Calculated properties

Within GGA-PBEsol, the (010) surface of Ag2MnCr2S6 in C2/m (10.2 Å film) is found to have a largest single-site spin moment (m_max) of 3.009 μ_B.

Within HISS, a slab model of the (110) surface of FeLiCs2Cl6 (~14 Å thick, outermost Cl replaced by Br) is found to have a largest single-site spin moment (m_max) of 4.237 μ_B.

Within TM, ReAgKBr3Cl3 in P1 is found to have a largest single-site spin moment (m_max) of 2.317 μ_B.

A 2D sheet of CoMnO4 in C2/m (3 ML) was studied in r2SCAN+D3(BJ), where its largest single-site spin moment (m_max) equals 2.677 μ_B.

In2CoO4 in Fd-3m was studied in r²SCAN, where its largest single-site spin moment (m_max) equals 2.591 μ_B.

Within GGA-PBEsol, CePt4B in P6/mmm is found to have a largest single-site spin moment (m_max) of 0.411 μ_B.

Within MS1, FeNaFr2Cl6 in Fm-3m is found to have a largest single-site spin moment (m_max) of 4.039 μ_B.

Within r²SCAN, a (11-20) slab of SnFeLa2O6 in R-3 (thickness t = 5.8 Å) (remark: not the ground state) is found to have a largest single-site spin moment (m_max) of 3.740 μ_B.

MnLi2F5 in C2/c was studied in mBJ, where its largest single-site spin moment (m_max) equals 3.635 μ_B.

Mn3Cs2Se4 in Ibam was studied in r2SCAN+rVV10 (remark: not the ground state), where its largest single-site spin moment (m_max) equals 4.506 μ_B.

Within HSE, CuMn2Se4 in Fd-3m is found to have a largest single-site spin moment (m_max) of 4.113 μ_B.

Within DFT-LDA, IrCa4O6 in R-3c is found to have a largest single-site spin moment (m_max) of 0.532 μ_B. When it is measured, the ordered moment is 0.42 μB (for Ir, taking the moments' arrangement from a calculation, at 4 K, by neutron diffraction, on a powder).